CsH2PO3S (Cm) / MACE-MPA-0 (machine-learned potential) / formation energy: -1.66 eV/atom
Ba₂LaAsO₆ (No. 12) / r2SCAN+D3(BJ)-ATM / mean electron effective mass: 0.57 m_e
BF₂ (No. 14), at a pressure of 1 GPa / HSE06+D3 / volume: 12.6 Å³/atom; vs observed: BF2 (P21/c) at ambient pressure: volume = 14.07 Å³/atom (diffraction)
Li₄IrCu (No. 97) / BEEF-vdW / volume: 15.7 Å³/atom
KNaBa₂Br₆ (No. 146), -0.75% (0001) biaxial strain / PET-OMat-S (machine-learned potential) / volume: 41.0 Å³/atom
Fr₂MoAgBr₆ (No. 225) / GGA-PBEsol / theoretical band gap: 0.37 eV
CoCuAg8 (Cmmm), on the lattice of CoCuPt8 / HSE06 / spin polarisation near the Fermi level: 2.13 % / largest spin moment on one atom: 2.012 μB
TaNbAsP (No. 8) / BEEF-vdW / highest zone-centre vibration of the computed cell: 384.8 cm⁻¹ / energy of mixing from Nb2AsP and Ta2AsP in the Cm structure: 0.619 meV/atom
In₃GaN₂As₂ (No. 38) / HSE06 / density of states within about 0.2 eV of the Fermi level: 0.095 states/eV per atom / shear modulus (Hill average): 38.73 GPa / Young's modulus (Hill average): 101.8 GPa / Poisson's ratio (Hill average): 0.314 / Vickers hardness (empirical estimate): 5.849 GPa / longitudinal speed of sound in a polycrystal: 4.817 km/s
ordered Sn₀.₁₂₅Si₀.₈₇₅ (No. 8), -0.8% (001) biaxial strain / PET-OMat-S (machine-learned potential) (remark: without LO-TO splitting) / highest zone-center phonon frequency: 501 cm-1
Ti₂Rh₂Co₃Ni (No. 69) / rev-vdW-DF2 / density of states within about 0.2 eV of the Fermi level: 1.135 states/eV per atom
calcium gallate (CaGa₂O₄) (No. 227) / LDA (VWN) / theoretical band gap: 2.71 eV
ScInS2 (P63/mmc), -1.5% biaxial strain in the (0001) plane / HSE06 / volume: 22.1 Å³/atom
TlMgScCl₆ (No. 149) / LDA / hole mass (harmonic mean over directions): 0.770 m_e
Cu2ZnGeS3Te (Cm) / GGA-PBEsol / shear modulus (Hill average): 31.65 GPa / Young's modulus (Hill average): 83.29 GPa / Poisson's ratio (Hill average): 0.316 / longitudinal speed of sound in a polycrystal: 4.815 km/s / transverse speed of sound in a polycrystal: 2.500 km/s / elastic Debye temperature: 306.7 K
zinc-blende cadmium selenide / WC / volume: 28.1 Å³/atom; vs observed: CdSe (P63mc): volume = 28.05 Å³/atom (diffraction)